compound & symmetry & system & method & remark & ω$_{max}$(Γ) [cm-1] & lab value \\
\hline
tetragonal BeTe (beryllium telluride) & P4$_{2}$/mnm, #136 & pressure: 1 GPa & PBEsol & without LO-TO splitting & 521 & BeTe (F-43m): highest zone-centre phonon 461 cm⁻¹ (film, Raman scattering) \\
trigonal HgAlSI & P3m1, #156 & - & BEEF-vdW & without LO-TO splitting & 442 & - \\
CsZn2BO3Cl2 & R32 & -1% biaxial strain in the (0001) plane & SevenNet-0 (machine-learned potential) & without LO-TO splitting & 1225 & - \\
Cd3Se2Te & Imm2 & - & r2SCAN & without LO-TO splitting & 183 & - \\
tetragonal GaAl$_{4}$P$_{2}$As$_{3}$ & I$\bar{4}$m2, #119 & uniaxial strain ε = -0.75% along [110] & r2SCAN & without LO-TO splitting & 442 & - \\
GaAl4Sb5 & I-4 & - & PBEsol & without LO-TO splitting & 310 & - \\
trigonal GeZr$_{4}$S$_{3}$Se$_{7}$ & P3m1, #156 & - & r2SCAN+D3(BJ) & without LO-TO splitting & 330 & - \\
triclinic PbGeCl$_{2}$I$_{2}$ & P$\bar{1}$, #2 & cell parameters taken from SnPbCl$_{2}$I$_{2}$ & rVV10 & without LO-TO splitting & 247 & - \\